Calculated properties

Compound & Symmetry & System & measured & Functional & Volume [Å³/atom] \\
\hline
F4 Xe1 & I4/m & - & - & rVV10 & 15.7 \\
Cd1 Mg1 Se3 Zn1 & P63mc & - & - & HSE06 & 26.1 \\
La2Cu2S5 & P42/m & - & - & r²SCAN & 22.2 \\
B1 CdS & - & -4.5% biaxial strain in the (110) plane & unstrained CdS (F-43m): volume = 24.81 Å³/atom (diffraction) & HSE06 & 19.4 \\